DFT results

| Crystal | Space group | Case | lab value | Functional | Remark | Result |
|---|---|---|---|---|---|---|
| NiPt | P6̄m2, No. 187 | - | - | r²SCAN | doubtful | mean Fermi speed 3.008 10⁵ m/s |
| GeSi | P6₃/mmc, No. 194 | - | - | PBEsol | - | mean Fermi speed 11.72 10⁵ m/s; ΔE relative to Pmna 260.3 meV atom⁻¹ |
| AlAsInN | Pmm2, No. 25 | - | - | PBE+D3 | - | mean Fermi speed 7.402 10⁵ m/s |
| lead(II) selenide | Pm3̄m, No. 221 | - | - | rVV10 | - | mean Fermi speed 4.402 10⁵ m/s; energy difference ΔE vs. the rock salt (B1) structure 234.2 meV atom⁻¹ |
| Cd₂LiRu | Fm3̄m, No. 225 | constrained to the LiRuIn₂ lattice | - | r²SCAN | - | mean Fermi speed 4.576 10⁵ m/s |
| calcium trisulfide | Pmm2, No. 25 | at 2 gigapascals | - | optB86b-vdW | - | mean Fermi speed 13.32 10⁵ m/s |
| L12 Ni3Ge | Pm-3m | - | C11 = 263 GPa (L12), C12 = 143 GPa (L12), C44 = 103 GPa (single crystal) | PBE | - | mean Fermi speed 1.604 10⁵ m/s; VRH shear modulus G 87.28 GPa; Hill-averaged Young's modulus 227.6 GPa; C11 279.9 GPa; C12 150.2 GPa; C44 106.5 GPa |
| NiSc | Pm3̄m, No. 221 | (001) biaxial strain, ε = +3% | - | PBEsol | - | mean Fermi speed 5.774 10⁵ m/s; E(ε) − E(0) 13.68 meV atom⁻¹; mean in-plane stress σ∥ (positive = tensile) 4.832 GPa |
| SeZr | P6₃/mmc, No. 194 | constrained to the ZrTe lattice | - | PBEsol | doubtful | mean Fermi speed 3.231 10⁵ m/s |
| MoW₃ | Fm3̄m, No. 225 | - | - | r²SCAN | doubtful | mean Fermi speed 5.318 10⁵ m/s |
| NaSn3 | Pm-3m | -1.2% uniaxial strain along [001] | - | PBE | doubtful | mean Fermi speed 7.100 10⁵ m/s |
| CuNi | Pm3̄m, No. 221 | at 12 gigapascals | - | PBE | - | mean Fermi speed 2.208 10⁵ m/s; largest on-site spin moment 0.153 Bohr magnetons |
| CaGa | Cmcm, No. 63 | constrained to the CaSi lattice | - | PBE | doubtful | mean Fermi speed 3.938 10⁵ m/s |
| zirconium mononitride | P6₃/mmc, No. 194 | -1.5% equibiaxial strain in (0001), other strain components zero | - | r²SCAN | doubtful | mean Fermi speed 4.771 10⁵ m/s |
| Pt3In | Pm-3m | on the lattice of Pt3Ag | - | BLYP | - | mean Fermi speed 3.728 10⁵ m/s; VRH shear modulus G 55.98 GPa; Hill-averaged Young's modulus 153.7 GPa; C11 250.3 GPa; C12 177.0 GPa; C44 74.33 GPa |
| L12 Fe3Pd | Pm-3m | - | - | PBEsol | doubtful | mean Fermi speed 2.933 10⁵ m/s |